LiH4WNS4 in #82
functional: HISS
calculated band gap: 3.11 eV

NaNiO2 in #14, +1.5% [100]/[010] shear strain
functional: vdW-DF-C09
N(E) within ~0.2 eV of EF: 0.221 states/eV per atom
spin polarization near the Fermi level: 92.41 %
maximum atom-resolved spin moment: 0.711 Bohr magnetons
experiment: unstrained NaNiO2 (monoclinic Jahn-Teller distorted layered structure, C2/m): ordered moment 1 μB (powder, for Ni, neutron diffraction)

Co in Pm-3n
functional: HSE06
remark: doubtful: the run may have ended in a false, metastable or unconverged electronic or spin state; without LO-TO splitting
highest optical phonon frequency at Γ: 388 cm⁻¹

Na2CdSnTe4 in #82, at the lattice parameters of Na2ZnSnTe4
functional: MACE-MPA-0 (machine-learned potential)
lowest zone-centre optic mode frequency (negative when imaginary): 23.13 cm⁻¹

HfFe5 in #216, +3.6% strain along [110], no Poisson relaxation
functional: LDA
N(E) within ~0.2 eV of EF: 0.915 states/eV per atom
spin polarization near the Fermi level: -23.28 %
maximum atom-resolved spin moment: 2.794 Bohr magnetons

Mg2CdZnO4 in #121, biaxially strained by +2.4% in the (001) plane
functional: PBE0-1/3
calculated band gap: 4.45 eV

Al7P2As3Sb2 in #160, biaxially strained by -1.5% in the (10-10) plane
functional: HSE06
calculated minimum direct band gap: 1.182 eV
strain energy per atom: 5.090 meV atom⁻¹
average in-plane normal stress (+ tensile, − compressive): -2.304 GPa

CsRbV2N4 in #216
functional: N12-SX
calculated band gap: 1.33 eV

HgZnSi2Bi4 in #82
functional: SevenNet-l3i5 (machine-learned potential)
C44: 10.38 GPa
VRH Poisson's ratio: 0.390
polycrystalline longitudinal sound velocity: 2.626 km s⁻¹
vt (polycrystal): 1.116 km s⁻¹
elastic-constant Debye temperature TD: 115.9 K

Hg2Zn3S2Se3 in #160
functional: r2SCAN50
calculated minimum direct band gap: 3.315 eV

WRu3Si4 in R3
functional: PBEsol
C33: 447.4 GPa
C44: 83.77 GPa
VRH Poisson's ratio: 0.304
polycrystalline longitudinal sound velocity: 6.342 km s⁻¹
vt (polycrystal): 3.367 km s⁻¹
elastic-constant Debye temperature TD: 473.8 K

Zn4Hg2Se4TeS in #8
functional: LDA
remark: doubtful: it includes the strain energy of another functional's geometry
formation energy: -0.37 eV per atom